First-principles data

* aluminum nitride (AlN) (P4₂/mnm): HSE06 calculated direct gap E_g^dir 5.20 eV; vs experiment: AlN (F-43m): smallest direct gap = 5.93 eV (film, spectroscopic ellipsometry)
* lanthanum indium oxide (LaInO₃) (P6₃/mmc): HSE06 heat of formation -2.6 eV atom⁻¹
* GeTa2Te6 (C2/m): r2SCAN+rVV10 mean atomic volume 30 Å3/atom
* Cs₂BaTe₂O₈ (Cm): r2SCAN mean atomic volume 20 Å3/atom